{"compound": "Ag1 Al2 Cu1 S3 Te1", "space_group": "No. 6", "method": "r2SCAN", "hole mass (harmonic mean over directions) [m_e]": 0.724, "energy relative to the P1 order with 67% unlike pairs [meV/atom]": 72.20}
{"compound": "Br2 Cl1 Tl3", "space_group": "No. 164", "method": "HSEsol+SOC", "volume [Å³/atom]": 34.3}
{"compound": "Cd1 Se1", "space_group": "No. 136", "system": "biaxially strained by +3% in the (100) plane", "method": "PBEsol", "volume [Å³/atom]": 29.3, "measured": "unstrained Cd1 Se1 (P63mc): volume = 28.05 Å³/atom (diffraction)"}
{"compound": "Al1 Cu1 Se2", "space_group": "No. 31", "method": "r2SCAN", "energy relative to the I-42d order [meV/atom]": 85.57}
{"compound": "Co1 Ir2 Zr4", "space_group": "No. 166", "method": "optPBE-vdW", "net magnetic moment [μB/atom]": 0.14}
{"compound": "Pb3Cd2Te5", "space_group": "R-3m", "method": "AM05", "computed band gap [eV]": 0.00}
{"compound": "SrMnSn", "space_group": "P4/nmm", "system": "at 0.5 GPa", "method": "PBEsol", "largest spin moment on one atom [μB]": 3.598}
{"compound": "Au1 Cu3 Dy1 In1", "space_group": "No. 8", "system": "same cell size and shape as DyAgCu3Au", "method": "PBEsol", "computed band gap [eV]": 0.00}